{"formula": "LiTi2Al3", "sg": "Cmmm", "xc": "r2SCAN meta-GGA", "cell volume per atom [A^3/atom]": 15.8}
{"formula": "UBaNa2OS4", "sg": "Immm, orthorhombic", "xc": "r2SCAN meta-GGA", "cell volume per atom [A^3/atom]": 23.9}
{"formula": "strontium cyanamide", "sg": "I4/mcm, tetragonal", "measured": "SrCN2 (R-3m): volume 17.12 Å³/atom (293 K, diffraction)", "xc": "r2SCAN meta-GGA", "cell volume per atom [A^3/atom]": 14.0}
{"formula": "BaAl4", "sg": "I4/mmm", "xc": "DFT (PBEsol)", "cell volume per atom [A^3/atom]": 22.9}
{"formula": "HfRe2", "sg": "Fd-3m", "xc": "r2SCAN meta-GGA", "cell volume per atom [A^3/atom]": 17.1}
{"formula": "AlRhLi2", "sg": "F-43m, cubic", "measured": "volume 13.57 Å³/atom (diffraction)", "xc": "r2SCAN meta-GGA", "cell volume per atom [A^3/atom]": 13.2}
{"formula": "HfRb2Se3", "sg": "C2/m, monoclinic", "xc": "r2SCAN+rVV10", "cell volume per atom [A^3/atom]": 36.5}
{"formula": "aragonite-type praseodymium borate", "xc": "r2SCAN meta-GGA", "cell volume per atom [A^3/atom]": 12.0}